DFT results

- In5Ga2P7 (I-4m2): PBEsol+D3(BJ) (remark: doubtful: it includes the strain energy of another functional's geometry) formation energy -0.2 eV/atom
- In3As2Sb (I-4m2): GGA-PBEsol cell volume per atom 30 Å³/atom
- Ba3SrNb2O9 (P-3m1): SevenNet-0+D3(BJ) (machine-learned potential) (remark: without LO-TO splitting) ω_max(Γ) 802 1/cm
- Zr2RuSi2 (Immm): AM05 cell volume per atom 16 Å³/atom
- WMo (Fd-3m): GAM (remark: doubtful) average Fermi velocity 5.041 10⁵ m/s
- MgAg2SiS4 (I-42m), at 2 GPa: r²SCAN dilatation ΔV/V -2.882 %
- MgZn5Te6 (P3m1): GGA-PBEsol (remark: without LO-TO splitting) ω_max(Γ) 288 1/cm
- Ni2SnSb (P-6m2): r²SCAN phonon contribution to the basal-plane electrical resistivity at room temperature 6.330 uOhm cm, c-axis electron-phonon resistivity at room temperature 14.58 uOhm cm, EPC constant λ 0.265, electronic MFP λe (T = 300 K) 13.42 nm
- MgZn2CdS2Se2 (Pm): GGA-PBEsol wavenumber of the lowest-lying optical phonon at the Brillouin zone centre (negative if imaginary) 48.91 1/cm, average ε∞ 6.159, n∞ (orientational average) 2.482
- LiRu2Si (Fm-3m): r²SCAN (remark: without LO-TO splitting) ω_max(Γ) 512 1/cm
- Ca3SiO (Imma), on the lattice of Sr3SiO: N12-SX theoretical smallest valence-to-conduction band gap at the same k-point 0.835 eV [measured: unstrained Ca3SiO (Imma): band gap 0.87 eV (powder, diffuse reflectance)]
- InB3P3Sb (R3m): SOGGA cell volume per atom 16 Å³/atom